Computed values

1. CuAu-ordered CuInSe₂: r²SCAN+D3(BJ)-ATM volume 24.3 Å³/atom; vs expt.: CuInSe2 (I-42d): volume = 24.29 Å³/atom (diffraction)
2. trigonal C3 Si2 Ta1 in P3m1, +1% uniaxial strain along [0001]: N12 volume 11.3 Å³/atom